Computed values

| crystal | space group | system | theory | remark | result | observed |
|---|---|---|---|---|---|---|
| AuAgCd$_2$ | Pmm2, #25 | - | DFT (PBEsol) | - | formation energy from the elements -0.1 eV per atom | - |
| TaMoCN | P3m1, #156 | - | DFT (PBE) | - | cell length a 2.934 angstrom; unit-cell parameter c 5.784 angstrom; density ρ 11.66 g/cc; average nearest-neighbor distance 2.199 angstrom | - |
| KLaHfTiO$_6$ | F$\bar{4}$3m, #216 | P = 8 GPa | DFT (PBEsol) | - | average volume per atom 12 Å^3/atom | - |
| PbAl$_2$ZrO$_6$ | P4/mmm, #123 | - | SCAN | - | formation energy from the elements -2.9 eV per atom | - |
| ordered Sc$_{0.5}$Al$_{0.5}$N | P3m1, #156 | - | DFT (PBEsol) | - | min. optical phonon freq. at Γ (imag. as negative) 207.1 cm-1 | - |
| Y$_3$ScO$_6$ | R3, #146 | (10$\bar{1}$0) plane strained biaxially by -0.5% | DFT (PBEsol) | - | strain perpendicular to the (10$\bar{1}$0) plane 0.446 % | - |
| WNbMo$_2$ | P2/m, #10 | - | PET-OMAD-S (machine-learned potential) | - | bulk modulus 242 GPa | - |
| Bi$_5$SbSe$_2$Te$_7$ | P3m1, #156 | +1% biaxial strain in (0001), no Poisson relaxation | rVV10 | - | strain energy per atom 1.905 meV/atom; average of the two in-plane principal stresses (tension taken as positive) 0.871 GPa | - |
| YAlGa$_2$N$_4$ | Pm, #6 | - | DFT (PBE) | - | density ρ 4.971 g/cc; average nearest-neighbor distance 1.961 angstrom; cell length a 5.349 angstrom; length of lattice vector b 3.336 angstrom; unit-cell parameter c 5.829 angstrom; angle β between the conventional lattice vectors a and c 91.05 degrees | - |
| ZrN | P6$_3$/mmc, #194 | [11$\bar{2}$0] axis strained by +1.5%, remaining dimensions unchanged | DFT (LDA) | - | average nearest-neighbor distance 2.264 angstrom; minimum first-shell distance around Zr 2.264 angstrom; d$_{max}$ from Zr to its first coordination shell 2.283 angstrom | - |
| SnCSi$_2$O$_8$ | C2, #5 | P = 6 GPa | DFT (LDA) | - | average electron effective mass 0.58 mₑ | - |
| ordered TaGa$_{0.5}$Al$_{0.5}$ | Pmmm, #47 | - | DFT (PBEsol) | - | N(E) within ~0.2 eV of E$_F$ 0.387 states/eV per atom; average v$_F$ 5.684 10⁵ m/s | - |
| KLiTa$_2$O$_6$ | R3, #146 | - | DFT (PBE) | - | calculated bandgap energy 2.7 eV | - |
| MoPt$_2$ | Immm, #71 | - | MEAM (force field) | - | average volume per atom 15 Å^3/atom | volume 14.77 Å³/atom (diffraction) |
| cubic La$_2$O$_3$ | Ia$\bar{3}$, #206 | - | DFT (r2SCAN) | - | cell length a 11.37 angstrom; density ρ 5.896 g/cc; average nearest-neighbor distance 2.418 angstrom; shortest La nearest-neighbor distance 2.415 angstrom | a = 11.4 Å (C-rare earth (bixbyite), not the stable form), density 5.898 g/cm³ (cubic) |
| MgZn$_2$O$_3$ | P3m1, #156 | (0001) plane strained biaxially by +2.4% | GLLB-SC | - | hole effective mass (harmonic mean over directions) 1.020 mₑ | - |
| rutile TiO$_2$ | P4$_2$/mnm, #136 | +5.4% [110]/[001] shear strain | hybrid DFT (HSE06) | - | calculated minimum vertical band gap 3.273 eV | unstrained TiO2 (rutile, P42/mnm): smallest direct gap 3.2 eV |
| Nb2CAl MAX phase | P63/mmc | - | DFT (PBEsol) | - | min. optical phonon freq. at Γ (imag. as negative) 84.56 cm-1 | - |
| Fe$_2$MnNi | P4/mmm, #123 | - | DFT (PBEsol) | doubtful | calculated bandgap energy 0.0 eV | - |
| PbZrNSb | P3m1, #156 | - | PET-OMAD-S (machine-learned potential) | - | formation energy from the elements -0.6 eV per atom | - |
| AlVO2Se2 | P-6m2 | at 6 GPa | PBE+D3(BJ) | - | N(E) within ~0.2 eV of E$_F$ 0.566 states/eV per atom; largest local spin magnetic moment μ$_{spin}$ 0.322 μ_B | - |
| B2 CoGa | - | -1.6% strain applied along the [111] axis | DFT (PBE) | - | cell length a 2.874 angstrom; density ρ 9.003 g/cc; average nearest-neighbor distance 2.455 angstrom; minimum first-shell distance around Co 2.455 angstrom; d$_{max}$ from Co to its first coordination shell 2.500 angstrom; avg. transverse strain ε$_T$ 0.399 % | unstrained CoGa (Pm-3m): a = 2.878 Å (diffraction) |
| ScNiO$_3$ | P4mm, #99 | P = 1.5 GPa | DFT (PBEsol) | - | N(E) within ~0.2 eV of E$_F$ 0.286 states/eV per atom | - |
| CuInS$_2$ | R$\bar{3}$m, #166 | - | DFT (PBEsol) | - | average volume per atom 17 Å^3/atom | CuInS2 (I-42d): volume 21.22 Å³/atom (diffraction) |
| In4Al2P3N3 | Cm | - | PET-OMat-S (machine-learned potential) | - | bulk modulus 91 GPa | - |
| ordered Sn$_{0.2}$Si$_{0.8}$C | I$\bar{4}$m2, #119 | - | DFT (PBEsol) | - | formation energy from the elements 0.0 eV per atom | - |
| α-NaS | P$\bar{6}$2m, #189 | (0001) plane strained biaxially by +2% | PET-OMAD-S+D3(BJ) (machine-learned potential) | - | strain energy per atom 3.715 meV/atom; average of the two in-plane principal stresses (tension taken as positive) 1.359 GPa | - |
| SiSH$_2$ | P4/mmm, #123 | - | DFT (PBE) | doubtful; without LO-TO splitting | highest phonon wavenumber at q = 0 (without LO–TO splitting) 1348 cm-1 | - |
| Nb2Si3C5 | R3m | - | LAK | - | calculated bandgap energy 0.0 eV | - |
| HfSSe | - | sheet, in-plane strain: +1.6%, biaxial | HSE06@PBE | doubtful | EA 4.6 eV | - |
| L12 Ni$_3$Pd | Pm$\bar{3}$m, #221 | - | DFT (PBEsol) | - | stiffness matrix element C44 133.3 GPa; largest local spin magnetic moment μ$_{spin}$ 0.745 μ_B; Poisson's ratio (Hill) 0.304; longitudinal acoustic velocity (polycrystalline average) 5.873 km/s; v$_t$ (polycrystal) 3.116 km/s; Debye characteristic temperature from elastic data 458.8 K | - |
| B2 FeAl | - | P = 5 GPa | DFT (PBEsol) | - | N(E) within ~0.2 eV of E$_F$ 1.045 states/eV per atom; average v$_F$ 3.348 10⁵ m/s; spin polarization near the Fermi level -69.81 %; largest local spin magnetic moment μ$_{spin}$ 0.674 μ_B; ħω_p (directional average) 6.059 eV; direction-averaged ρλ 5.818 10⁻¹⁶ Ω m² | FeAl (Pm-3m) at ambient pressure: ordered moment 0 μB (for Fe) |